r2SCAN predicts that AuWTa2 (#123) has a mean atomic volume of 17 A^3/atom. r2SCAN gives Ru8SrO20 (#113) a calculated energy band gap of 0.0 eV. r2SCAN+U ΔSCF, scaled to measurement predicts that Ba2Si3O8 (#14) has an estimated lowest 4f→5d absorption energy of Ce³⁺ of 3.98 eV. r2SCAN predicts that the (3 1 -2) surface plane of Mo3MgB8 (#12) has a work function φ of 4.4 eV. r2SCAN gives the (1 3 0) surface plane of ZrCuKSe3 (#63) an E_surf of 0.4 J/m2. r2SCAN+rVV10 gives the (0 0 1) surface plane of In2LiAsSe2 (#119) an E_surf of 0.5 J/m2. r2SCAN gives Ta3Ti17NaC14O10 (#164) an enthalpy of formation of -1.7 eV per atom. r2SCAN gives the (1 1 0) surface plane of BeFeSi (#107) (no spin) an E_surf of 2.2 J/m2. PBEsol predicts that oxygen in an interstitial position in VTi9B2Sb6 (#149) has an E_bind (single O interstitial) of 1.72 eV, an effective volume of one added oxygen atom of 12.0 Å³ and a change in total magnetic moment of the cell on adding one O atom of 0.00 μB. r2SCAN+D4 predicts that H2Si2O3 (#166) has a calculated energy band gap of 7.2 eV. r2SCAN, for its lowest face predicts that ThY7N8 (#225) has an E_surf of 1.12 J/m2 and a WF of 1.80 eV. r2SCAN gives the (11-22) surface plane of Cr2Te3O9 (#176) an E_surf of 0.6 J/m2. r2SCAN gives Pd2Y3Li (#227) a magnetic moment per atom of 0.0 Bohr magnetons per atom. r2SCAN predicts that HfBaSeS2 (#62) has a theoretical density of 5.94 g/cc, a ΔE vs. competing phases of 29 meV atom⁻¹ and an E_coh of 5.43 eV per atom. r2SCAN predicts that IrMn3 (#194) has a maximum local magnetic moment of 3.75 μB, a volume magnetization μ0M of 0.83 T, a magnitude of the spin polarisation P at the Fermi energy of 33 % and an energy of the lowest non-ferromagnetic order relative to the ferromagnetic state of -333 meV per magnetic atom. As measured, IrMn3 (phase not stated) has an ordered moment of 2.6 μB (for Mn). HSEsol gives TaBiBa2O6 (#148) a calculated energy band gap of 3.5 eV. Experiment gives TaBiBa2O6 (R-3) a band gap of 3.2 eV (film, 40 nm, optical absorption).